Relaxed structures from a DFT study of ZnO (P63mc) with Tl on 2.78% of the Zn sites (1.2×10²¹ cm⁻³); periodic array of neutral dopants, at the undoped r2SCAN lattice

They can include metastable forms, forms that only their symmetry keeps from distorting, and reference structures, such as a clean host or a free molecule. Many lattices were held, and may come from another functional.

A doped cell (36 O, 1 Tl and 35 Zn atoms, net moment 0.5 μB), relaxed in r2SCAN on the undoped crystal's lattice:
72
Lattice="9.7064 0 0 4.8532 8.406 0 0 0 10.4233" pbc="T T T"
Zn 6.444 1.903 0.007
Zn 9.734 1.903 0.007
Zn 4.87 4.629 0.007
Zn 11.308 4.629 0.007
Zn 6.515 7.478 0.007
Zn 9.663 7.478 0.007
Tl 12.942 7.472 0.046
O 3.235 1.868 1.967
O 6.475 1.866 1.981
O 9.702 1.866 1.981
O 4.854 4.675 1.981
O 8.089 4.67 1.963
O 11.324 4.675 1.981
O 6.467 7.469 1.981
O 9.71 7.469 1.981
O 12.942 7.472 2.298
Zn 1.621 0.936 2.598
Zn 4.85 0.936 2.598
Zn 3.235 3.732 2.598
Zn 6.477 3.74 2.596
Zn 9.7 3.74 2.596
Zn 8.089 6.531 2.596
Zn 8.089 0.995 2.689
Zn 4.906 6.508 2.689
Zn 11.272 6.508 2.689
O 1.627 0.939 4.569
O 4.844 0.939 4.569
O 3.235 3.726 4.569
O 6.477 3.739 4.566
O 9.701 3.739 4.566
O 8.089 6.531 4.566
O 8.089 0.96 4.653
O 4.876 6.525 4.653
O 11.301 6.525 4.653
Zn 3.235 1.868 5.223
Zn 6.445 1.883 5.207
Zn 9.733 1.883 5.207
Zn 4.853 4.64 5.207
Zn 11.324 4.64 5.207
Zn 8.089 4.67 5.208
Zn 6.497 7.487 5.207
Zn 9.68 7.487 5.207
Zn 12.942 7.472 5.19
O 3.235 1.868 7.196
O 6.445 1.88 7.173
O 9.733 1.88 7.173
O 4.85 4.641 7.173
O 11.327 4.641 7.173
O 8.089 4.67 7.182
O 6.494 7.489 7.173
O 9.683 7.489 7.173
O 12.942 7.472 7.195
Zn 8.089 0.965 7.72
Zn 4.88 6.523 7.72
Zn 11.298 6.523 7.72
Zn 1.62 0.935 7.822
Zn 4.851 0.935 7.822
Zn 3.235 3.734 7.822
Zn 6.474 3.738 7.817
Zn 9.703 3.738 7.817
Zn 8.089 6.535 7.817
O 8.089 1.142 9.689
O 5.033 6.434 9.689
O 11.144 6.434 9.689
O 1.617 0.934 9.803
O 4.854 0.934 9.803
O 3.235 3.737 9.803
O 6.478 3.74 9.787
O 9.7 3.74 9.787
O 8.089 6.53 9.787
Zn 3.235 1.868 10.416
Zn 8.089 4.67 10.407
